Calculated properties

tetragonal nickel aluminum germanide (Ni7AlGe2) (space group I4/mmm), +0.75% (001) biaxial strain | PBEsol | density of states N(E) averaged over approximately EF ± 0.2 eV: 0.428 states/eV per atom | total energy per atom referenced to zero strain: 0.603 meV per atom | average in-plane stress (σxx + σyy)/2 (tensile > 0): 1.141 GPa
hexagonal intermetallic K2Au (space group P6/mmm) | r²SCAN | elastic constant C44: 2.58 GPa
trigonal diiron silicide (Fe2Si) (space group P-3m1) | MS1 (remark: doubtful) | calculated electronic band gap: 0.00 eV
tetragonal intermetallic AuCu3 (space group I4/mmm), +4.5% [001] uniaxial strain | EAM (force field) | cell volume per atom: 13.1 Å³/atom; vs measured: unstrained AuCu3 (Pm-3m): volume = 13.08 Å³/atom (diffraction)
hexagonal intermetallic SrAg3Al2 (space group P6/mmm) | HSE06 (remark: without LO-TO splitting) | maximum zone-center phonon frequency (no LO-TO splitting): 258 cm⁻¹
K2InBiI6 (space group R3) | PET-MAD-S 1.6 (machine-learned potential) (remark: without LO-TO splitting) | maximum zone-center phonon frequency (no LO-TO splitting): 110 cm⁻¹
tetragonal intermetallic RuGa2 (space group P4/mmm) | HSE06 | density of states N(E) averaged over approximately EF ± 0.2 eV: 0.307 states/eV per atom | mean Fermi speed: 6.719 10⁵ m/s
Co6InSb (space group P4/mmm) | HSE06 | calculated electronic band gap: 0.00 eV
orthorhombic iron indium silicide (Fe5In2Si) (space group Fmmm) | PBEsol+DMFT (remark: not the ground state) | largest screened d-shell local moment in the paramagnetic phase: 2.143 μ_B | largest unscreened (instantaneous) d-shell local moment: 2.479 μ_B
tetragonal tantalum niobium selenide (TaNbSe) (space group P4mm), fixed TaNbS cell | vdW-DF3-opt1 | density of states N(E) averaged over approximately EF ± 0.2 eV: 0.494 states/eV per atom
rhombohedral nickel oxide (NiO) (space group R-3m), +0.75% [1-100] uniaxial strain | rigid-ion Morse (force field) | cell volume per atom: 9.2 Å³/atom; vs measured: unstrained NiO (Fm-3m): volume = 9.12 Å³/atom (diffraction)
cubic intermetallic NbCu7 (space group Fm-3m), fixed CrCu7 cell | HSE06 | density of states N(E) averaged over approximately EF ± 0.2 eV: 0.796 states/eV per atom